Calculated properties

Compound; Space group; Case; Method; Remark; Result; experiment
ZrMo2ReS8; Pmm2; In substituting for Mo (site 2 of 2), 1 in 4; r2SCAN+D3(BJ); -; "lattice parameter a 3.375 angstrom; unit-cell parameter b 12.06 angstrom; cell length c 5.673 angstrom; ⟨d⟩ from the doped site to its 6 NNs 2.586 angstrom; lattice volume change on a per-atom basis 3.413 %"; -
Mg₃Zn₃S₄Se₂; Cm; P on the Se site (next to 2 Mg and 2 Zn), 1 in every 6 substituted; hybrid DFT (HSE06); -; "lattice parameter a 14.77 angstrom; unit-cell parameter b 3.939 angstrom; cell length c 9.529 angstrom; ⟨d⟩ from the doped site to its 4 NNs 2.470 angstrom; lattice volume change on a per-atom basis -0.354 %"; -
molybdenum (Mo); Im-3m; -; DFT (r2SCAN); -; lattice parameter a 3.151 angstrom; a = 3.141 Å (polycrystal, arc melted)
K2NiF4-type SRO214; -; -; DFT (r2SCAN); -; "lattice parameter a 3.850 angstrom; cell length c 12.80 angstrom"; a = 3.869, c = 12.746 Å (295 K, diffraction)
beta-tellurium(VI) oxide; -; Zn on the Te site, 1 in every 8 substituted; DFT (r2SCAN); -; "lattice parameter a 4.950 angstrom; cell length c 13.14 angstrom; ⟨d⟩ from the doped site to its 6 NNs 2.023 angstrom; lattice volume change on a per-atom basis 0.720 %"; -
ramsdellite TiO2; Pnma; Zn substituting for Ti, 1 in 8; hybrid DFT (HSE06); -; "lattice parameter a 9.552 angstrom; unit-cell parameter b 2.972 angstrom; cell length c 4.916 angstrom; ⟨d⟩ from the doped site to its 6 NNs 2.042 angstrom; lattice volume change on a per-atom basis 2.404 %"; -
GeSi₆; I4₁/amd; Ga on the Si site (site 1 of 3), 4.17% Ga doping; DFT (r2SCAN); -; "lattice parameter a 3.867 angstrom; cell length c 38.55 angstrom; ⟨d⟩ from the doped site to its 4 NNs 2.398 angstrom; lattice volume change on a per-atom basis 0.511 %"; -
LuMn₆Sn₆; P6/mmm; -; DFT (r2SCAN); -; "lattice parameter a 5.645 angstrom; cell length c 9.145 angstrom"; a = 5.508, c = 8.989 Å (powder X-ray diffraction)
Ti10Ge3Si3; Amm2; -; DFT (r2SCAN); -; "lattice parameter a 5.155 angstrom; unit-cell parameter b 12.98 angstrom; cell length c 7.497 angstrom"; -
CaTi₂O₄; Cmcm; Ba on the Ca site, 25% Ba doping; DFT (r2SCAN); -; "lattice parameter a 3.138 angstrom; unit-cell parameter b 9.762 angstrom; cell length c 10.13 angstrom; ⟨d⟩ from the doped site to its 6 NNs 2.551 angstrom; lattice volume change on a per-atom basis 3.743 %"; -
Rh₆PtGa; C2/m; -; DFT (r2SCAN); -; "lattice parameter a 8.516 angstrom; unit-cell parameter b 3.836 angstrom; cell length c 7.653 angstrom"; -
titanium triselenide (TiSe₃); P2₁/m; -; HSE06+D3; -; "lattice parameter a 5.272 angstrom; unit-cell parameter b 3.530 angstrom; cell length c 9.379 angstrom; calculated density 5.468 g/cm^3; average nearest-neighbor distance 2.437 angstrom; average distance between Ti and its 8 nearest neighbours 2.649 angstrom"; -
Mg8SiSn3; -; (111) film, about 12 Å thick; DFT (PBEsol); -; "lattice parameter a 9.392 angstrom; average nearest-neighbor distance 2.782 angstrom; vertical height h between the lowest and highest atoms 9.110 angstrom"; -
Sc₅Co₂; C2/c; -; DFT (r2SCAN); -; "lattice parameter a 14.69 angstrom; unit-cell parameter b 5.906 angstrom; cell length c 6.378 angstrom; calculated density 4.139 g/cm^3; average nearest-neighbor distance 2.489 angstrom; β (conventional cell) 96.27 °"; -
IrIn₃; Cmcm; -; DFT (r2SCAN); -; "lattice parameter a 3.985 angstrom; unit-cell parameter b 9.628 angstrom; cell length c 8.717 angstrom; calculated density 10.66 g/cm^3; average nearest-neighbor distance 2.771 angstrom; separation of the closest pair of atoms 2.770 angstrom"; -
ordered WSe₀.₅Te₁.₅; P2/m; -; r2SCAN+rVV10; -; "lattice parameter a 6.016 angstrom; unit-cell parameter b 3.477 angstrom; cell length c 14.03 angstrom; calculated density 9.385 g/cm^3; average nearest-neighbor distance 2.628 angstrom; β (conventional cell) 90.95 °"; -
Y₆GaTe₅; C2/m; -; DFT (r2SCAN); -; "lattice parameter a 7.551 angstrom; unit-cell parameter b 13.01 angstrom; cell length c 7.528 angstrom; calculated density 5.911 g/cm^3; average nearest-neighbor distance 2.948 angstrom; β (conventional cell) 109.5 °"; -
Ti₂TaMoCo₈; Pmm2; Mg on the Ti site (next to 12 Co, 2 Ta and 2 Ti), 1 in every 4 substituted; DFT (r2SCAN); doubtful; "lattice parameter a 4.744 angstrom; unit-cell parameter b 4.757 angstrom; cell length c 6.684 angstrom; ⟨d⟩ from the doped site to its 16 NNs 2.820 angstrom; lattice volume change on a per-atom basis 0.290 %"; -
indium orthovanadate-I; -; Tl on the In site (site 1 of 2), 1 in every 4 substituted; DFT (r2SCAN); -; "lattice parameter a 10.30 angstrom; unit-cell parameter b 9.564 angstrom; cell length c 7.075 angstrom; ⟨d⟩ from the doped site to its 6 NNs 2.241 angstrom; lattice volume change on a per-atom basis 1.786 %"; -
Sr₂RhPtN; P4/mmm; -; DFT (r2SCAN); -; "lattice parameter a 5.343 angstrom; cell length c 3.732 angstrom"; -
PdAgO₂; P2/m; -; DFT (r2SCAN); -; "lattice parameter a 6.205 angstrom; unit-cell parameter b 3.021 angstrom; cell length c 6.340 angstrom"; -
ZnInGe; P-1; -; DFT (PBEsol); -; "lattice parameter a 3.991 angstrom; unit-cell parameter b 5.443 angstrom; cell length c 6.179 angstrom; calculated density 7.135 g/cm^3; average nearest-neighbor distance 2.679 angstrom; average distance between Ge and its 4 nearest neighbours 2.662 angstrom"; -
Ti₆In₂N; P4/mmm; -; DFT (r2SCAN); -; "lattice parameter a 4.167 angstrom; cell length c 8.339 angstrom"; -
chalcopyrite AgGaS2; I-42d; Pb substituting for Ga, 1 in 16; hybrid DFT (HSE06); -; "lattice parameter a 5.786 angstrom; cell length c 10.57 angstrom; ⟨d⟩ from the doped site to its 4 NNs 2.640 angstrom; lattice volume change on a per-atom basis 1.631 %"; -
NaSrBO3; P21/c; Mg substituting for Na, 1 in 8; DFT (r2SCAN); -; "lattice parameter a 5.294 angstrom; unit-cell parameter b 9.200 angstrom; cell length c 6.060 angstrom; ⟨d⟩ from the doped site to its 6 NNs 2.136 angstrom; lattice volume change on a per-atom basis -0.013 %"; -
Mg₂Cd₄ZnSe₇; R3m; -; DFT (r2SCAN); -; "lattice parameter a 4.249 angstrom; cell length c 73.08 angstrom"; -
Co2B; I4/mcm; Be substituting for Co, 1 in 16; DFT (r2SCAN); -; "lattice parameter a 4.927 angstrom; cell length c 4.186 angstrom; ⟨d⟩ from the doped site to its 15 NNs 2.428 angstrom; lattice volume change on a per-atom basis -1.510 %"; -
ordered Mg₁.₅Cd₀.₅SnO₃; Pm; -; DFT (r2SCAN); -; "lattice parameter a 6.567 angstrom; unit-cell parameter b 4.164 angstrom; cell length c 6.766 angstrom"; -
ScCoFeSi2; I-4m2; Mn substituting for Fe, 1 in 5; DFT (r2SCAN); -; "lattice parameter a 3.804 angstrom; cell length c 9.472 angstrom; ⟨d⟩ from the doped site to its 4 NNs 2.337 angstrom; lattice volume change on a per-atom basis 1.146 %"; -
TiVPt3Si5; P3m1; Fe substituting for Pt (site 3 of 3), 1 in 9; DFT (r2SCAN); -; "lattice parameter a 3.840 angstrom; cell length c 12.55 angstrom; ⟨d⟩ from the doped site to its 8 NNs 2.324 angstrom; lattice volume change on a per-atom basis -1.852 %"; -
delafossite CuInO2; R-3m; Be substituting for In, 1 in 7; DFT (PBEsol); -; "lattice parameter a 3.234 angstrom; cell length c 17.41 angstrom; ⟨d⟩ from the doped site to its 6 NNs 2.174 angstrom; lattice volume change on a per-atom basis -3.588 %"; -
Sr2MoO5; C2/m; V substituting for Mo, 1 in 4; DFT (r2SCAN); -; "lattice parameter a 12.63 angstrom; unit-cell parameter b 6.157 angstrom; cell length c 7.111 angstrom; ⟨d⟩ from the doped site to its 4 NNs 1.720 angstrom; lattice volume change on a per-atom basis -2.047 %"; -